Simulation summary

| formula | symmetry | case | theory | remark | computed band gap [eV] | experimental value |
|---|---|---|---|---|---|---|
| Ir2RhMo | P3m1 | using the MoRhCo2 cell parameters | vdW-DF-cx | - | 0.0 | - |
| Ge5C | P2/m | - | DFT (PBEsol) | - | 0.0 | - |
| GeSi2C3 | P3m1 | using the PbSi2C3 cell parameters | HSE06@PBE | - | 2.3 | - |
| cuprite (dicopper oxide) | - | - | HSEsol | - | 2.1 | band gap = 2.1 eV (298 K) |
| cubic calcium titanium oxide | Pm-3m | - | B3LYP | - | 3.8 | CaTiO3 (Pnma): band gap = 3.6 eV (approximate) |
| ZrMgK2O4 | F-43m | - | HSE06@PBE | - | 3.4 | - |
| rock-salt rubidium bromide | Fm-3m | - | GW (G0W0 from PBE) | - | 7.0 | band gap = 7.4 eV (rocksalt) |
| 2H-tin(IV) sulfide | - | uniaxially strained by -1% along [1-100] | HSE06 hybrid DFT | - | 1.9 | unstrained SnS2 (P-3m1): band gap = 2.34 eV (indirect absorption edge at 5-300 K) |
| PdBeF6 | R-3 | under biaxial strain of -3.6% in the (0001) plane, other dimensions fixed | HSE06@PBE | - | 3.8 | - |
| LiHgC12 | P6/mmm | on the lattice of LiZnC12 | DFT (PBE) | doubtful: it relaxed to a cell whose proportions differ from the given one's by over 8% | 0.0 | - |
| BiAsSe2Te | - | two-dimensional crystal | HSE06@PBE | - | 1.4 | - |
| CuInO | Aem2 | uniaxially strained by -2% along [100] | DFT (PBE) | - | 0.0 | - |
| Cu | Fm-3m | at 7.5 GPa | DFT (PBEsol) | - | 0.0 | Cu (Fm-3m) at ambient pressure: band gap = 0 eV (a metal, no gap) |
| TiPBr | P3m1 | under biaxial strain of -1.5% in the (0001) plane, other dimensions fixed | GW (G0W0 from PBE) | - | 1.5 | - |
| wurtzite Si0.5Ge0.5 | - | - | optB88-vdW | - | 0.4 | Si0.5Ge0.5 (alloy, amorphous): optical gap = 1.45 eV (film, hydrogenated a-Si,Ge:H, about 50 at.% Ge, glow discharge, Tauc plot) |
| monoclinic hafnium dioxide | P2_1/c | uniaxially strained by -2% along [001] | HSE06@PBE | - | 6.0 | unstrained HfO2 (monoclinic, P21/c): band gap = 6.0 eV (approximate) |
| ordered Ba1.5Sr0.5OCl2 | Cm | - | HSE06@PBE | - | 5.0 | - |
| SnCdSi2O6 | C2/c | (001) biaxial strain, ε = -1.2% | HSE06@PBE | - | 4.2 | - |
| niobium mononitride | I4_1md | (100) biaxial strain, ε = +1% | DFT (PBEsol) | - | 0.2 | unstrained NbN (δ, cubic, Fm-3m): band gap = 0 eV (a metal, no gap) |
| MgGaAlO4 | Imma | -1.5% biaxial strain in the (001) plane | HSE06@PBE | - | 5.9 | - |
| VMnAsP | P3m1 | - | WC | - | 0.0 | - |
| Ga5Co2Ru3 | R-3m | (0001) biaxial strain, ε = -1.5% | r2SCAN meta-GGA | - | 0.0 | - |
| Sn7Si5 | C2 | - | DFT (PBE) | - | 0.2 | - |
| Pt2Fe3Re3 | Amm2 | ε = -4.5% along [001], all other strain components zero | DFT (PBE) | - | 0.0 | - |
| ordered Hf0.75Ti0.25Se2 | - | two-dimensional crystal, +1% in-plane uniaxial strain perpendicular to the shortest lattice vector | HSE06 hybrid DFT | - | 1.0 | - |
| WMoSe4 | P-6m2 | - | HSE06 hybrid DFT | - | 1.2 | Mo0.5W0.5Se2 (monolayer, P63/mmc): optical gap = 1.65 eV (monolayer, 12 K, photoluminescence) |
| ZrLi2TeO6 | R3 | - | DFT (PBEsol) | - | 2.8 | band gap = 4.06 eV |
| TaTiVC3 | I4mm | - | DFT (PBE) | - | 0.0 | - |
| ZrTi4N5 | I4/mmm | - | DFT-LDA | - | 0.0 | - |
| ordered GaP0.4As0.4Sb0.2 | Imm2 | using the Al5P2As2Sb cell parameters | DFT (PBEsol) | - | 0.4 | - |
| AlScYN3 | Imm2 | (010) biaxial strain, ε = -3% | GW (G0W0 from PBE) | - | 1.3 | - |
| MoTi | Pm-3m | - | r²SCAN+rVV10 | - | 0.0 | - |